First-principles data

C49 TiSi2, +1.5% (001) biaxial strain
functional: PET-OMat-S (machine-learned potential)
strain energy per atom: 4.429 meV atom⁻¹
average in-plane stress (σxx + σyy)/2 (tensile > 0): 3.199 GPa

SnSi5C2 (space group Cm), +1.5% biaxial strain in the (001) plane
functional: DFT (PBE)
density of electronic states g(E) within roughly 0.2 eV on either side of the Fermi level: 0.085 states/eV per atom
strain energy per atom: 4.788 meV atom⁻¹
average in-plane stress (σxx + σyy)/2 (tensile > 0): 3.146 GPa

WReSSe3, atomically thin sheet, under an in-plane biaxial strain of -1.5%
functional: DFT (r2SCAN)
theoretical Eg: 0.00 eV

Bi4SSe5, atomically thin sheet
functional: rVV10
theoretical Eg: 0.82 eV

Ga2SeS, sheet
functional: DFT (PBE)
CBM effective mass: 0.19 m_e

orthorhombic Cd3ZnSe4 (space group Cmmm)
functional: PET-OMat-S (machine-learned potential)
remark: without LO-TO splitting
ω_max(Γ): 232 cm-1

3R-MoS2 (space group R3m), -3% biaxial strain in the (0001) plane
functional: HSE06@PBE
theoretical minimum direct energy gap: 2.709 eV

hexagonal SiC (space group P63mc), +1.6% (0001) biaxial strain
functional: GFN1-xTB (tight binding)
V/N: 11.6 A^3/atom
measured: unstrained SiC (R3m): volume 10.33 Å³/atom (diffraction)

trigonal MgZn3O4 (space group P3m1), -1% axial strain in the [0001] direction
functional: DFT (PBEsol)
strain energy per atom: 0.513 meV atom⁻¹
uniaxial stress σ (positive in tension): -1.272 GPa

cubic KNaWCl6 (space group F-43m)
functional: SevenNet-0 (machine-learned potential)
formation enthalpy: -1.38 eV atom⁻¹

rhombohedral PtNiSe2 (space group R3m), same cell size and shape as PtNiTe2
functional: PBE+D3(BJ)
density of electronic states g(E) within roughly 0.2 eV on either side of the Fermi level: 0.659 states/eV per atom
average vF: 4.365 10⁵ m/s

Ge7Si3 (space group R3m), at 0.5 GPa
functional: GFN1-xTB (tight binding)
remark: doubtful: the gap is so narrow that the bands may be inverted
hole eff. mass (directional harmonic avg.): 0.092 m_e

β-Mg3As2
functional: DFT-LDA
V/N: 20.7 A^3/atom
measured: Mg3As2 (Pn-3m): volume 22.70 Å³/atom (diffraction)

monoclinic PdTeSe (space group P21/c), +1.6% axial strain in the [001] direction
functional: DFT (PBE)
density of electronic states g(E) within roughly 0.4 eV on either side of the Fermi level: 0.576 states/eV per atom
strain energy per atom: 0.475 meV atom⁻¹
uniaxial stress σ (positive in tension): 0.384 GPa

trigonal WCoAs8 (space group P-31c)
functional: DFT (PBE)
formation enthalpy: -0.05 eV atom⁻¹

rutile MgF2 (space group P42/mnm), started as rutile
functional: DFT (PBE)
V/N: 11.4 A^3/atom
measured: volume 10.73 Å³/atom (diffraction)

orthorhombic Sn2Si3 (space group Imm2)
functional: GFN1-xTB (tight binding)
V/N: 26.0 A^3/atom

AlSbO4 (space group P3121), +3% biaxial strain in the (0001) plane
functional: HSE06@PBE
theoretical minimum direct energy gap: 4.480 eV

orthorhombic In2GaP3 (space group Imm2)
functional: DFT (PBEsol)
vt (polycrystal): 2.854 km/s
ΘD (elastic): 330.3 K

NbO2 (space group Pnma), on the lattice of VO2
functional: PBE+U
density of electronic states g(E) within roughly 0.4 eV on either side of the Fermi level: 0.284 states/eV per atom

orthorhombic InCuS (space group Pma2)
functional: DFT (PBEsol)
remark: doubtful: it includes the strain energy of another functional's geometry
formation enthalpy: -0.03 eV atom⁻¹

monoclinic HfZrCN (space group Cm), +1.6% axial strain in the [100] direction
functional: vdW-DF-cx
density of electronic states g(E) within roughly 0.4 eV on either side of the Fermi level: 0.232 states/eV per atom

cubic Ba2ZrTiO6 (space group Fm-3m), -0.5% axial strain in the [110] direction
functional: DFT-LDA
V/N: 13.2 A^3/atom

monoclinic LiCoF4 (space group P21/c), +1% axial strain in the [010] direction
functional: SevenNet-l3i5 (machine-learned potential)
strain energy per atom: 0.101 meV atom⁻¹
uniaxial stress σ (positive in tension): 0.297 GPa